DFT results

compound, symmetry, theory, computed electronic band gap [eV], experimental value
BiCuOSe, P4/nmm, revPBE+D3, 0.50, "band gap 0.8 eV (tetragonal ZrCuSiAs type, powder, 300 K, UV-Vis diffuse reflectance)"